First-principles data

osmium(IV) chloride (No. 65), +2% equibiaxial strain in (001), other strain components zero / BEEF-vdW / max. atomic spin moment ms 1.366 Bohr magnetons / strain energy 0.748 meV atom⁻¹ / average in-plane stress (tensile positive) 0.469 GPa
WPd12 (No. 204) / DFT-r2SCAN / bulk modulus B0 175 GPa
TiPdGe (No. 62), at 20 GPa / vdW-DF-C09 / average DOS within approximately ±0.4 eV of the Fermi level 0.394 states/eV per atom
Hf3SiO (No. 63) / DFT-PBEsol / heat of formation -1.54 eV per atom
Ti4Ni2Si3Ge (No. 38) / DFT-r2SCAN / heat of formation -0.72 eV per atom
Ag4Co (No. 72) / HSE12 / net magnetic moment μ 0.44 μB/atom
rock-salt indium monophosphide (No. 225), [110] axis strained uniaxially by +1.6% / DFT-r2SCAN / cell volume per atom 20.9 Å³/atom [measured: unstrained InP (F-43m): volume 25.27 Å³/atom (diffraction)]
Rb2Na2Pb4SbAs3 (No. 8), biaxial ε∥ = -1%, (001) plane / SevenNet-l3i5 (machine-learned potential) / strain energy 0.608 meV atom⁻¹ / average in-plane stress (tensile positive) -0.274 GPa
CdZnGe2As4 (I-4), +1.6% uniaxial strain along [001] / TPSSh / computed electronic band gap 0.56 eV
Ta4AlW5 (No. 123), biaxial ε∥ = -2.4%, (100) plane / MS1 / average DOS within approximately ±0.2 eV of the Fermi level 0.660 states/eV per atom
RhPS (Pmn21) / DFT-HSE06 / computed direct gap Eg,dir 1.780 eV
SrCaMg2Zn2Ge4 (No. 21), [001] axis strained uniaxially by -1% / DFT-PBEsol (remark: doubtful) / average DOS within approximately ±0.2 eV of the Fermi level 0.363 states/eV per atom
LaPdPtGe2 (I-4m2) / DFT-r2SCAN / average DOS within approximately ±0.2 eV of the Fermi level 0.559 states/eV per atom
CsNa2Sb (No. 166) / DFT-HSE06 / computed electronic band gap 0.85 eV
Y2CoNi4Si3 (No. 115) / DFT (LDA) / net magnetic moment μ 0.18 μB/atom
Pd5AuSb (No. 123) / WC / average DOS within approximately ±0.2 eV of the Fermi level 0.523 states/eV per atom
SnMoS2Se2 (No. 6), at 8 GPa / DFT-r2SCAN / computed electronic band gap 0.00 eV
C15H30InN3O3S3 (No. 2), at 1.5 GPa / DFT (LDA) (remark: doubtful) / me* 5.07 m_0
Sc2InN (R-3m) / DFT-PBEsol / heat of formation -1.30 eV per atom
Zr3W3C5 (Cm), +2% biaxial strain in the (001) plane / DFT-r2SCAN / unit cell dimension a 5.636 angstrom / unit-cell edge length b 9.745 angstrom / cell length c 5.506 angstrom / ρ 10.36 g/cm3 / mean nearest-neighbour distance 2.126 angstrom / distance from carbon to the closest atom in its first coordination shell 2.042 angstrom
LaCrO3 (R-3c), +3% biaxial strain in the (10-10) plane / DFT-PBEsol (remark: doubtful) / hole effective mass (harmonic mean over directions) 5.879 m_0
chalcopyrite zinc germanium diphosphide (No. 122), [110] axis strained uniaxially by +1% / DFT-HSE06 / cell volume per atom 20.2 Å³/atom [measured: unstrained ZnGeP2 (I-42d): volume 20.05 Å³/atom (diffraction)]
Fe5GaIn2 (No. 123) / DFT-r2SCAN / cell volume per atom 14.5 Å³/atom
ferroelectric lithium metatantalate / DFT-PBEsol / ρ 7.442 g/cm3 / mean nearest-neighbour distance 1.945 angstrom / unit cell dimension a 5.144 angstrom / cell length c 13.78 angstrom / minimum nearest-neighbour distance for Ta 1.922 angstrom [measured: density 7.454 g/cm³ (R3c), a = 5.151, c = 13.775 Å (synchrotron powder X-ray diffraction)]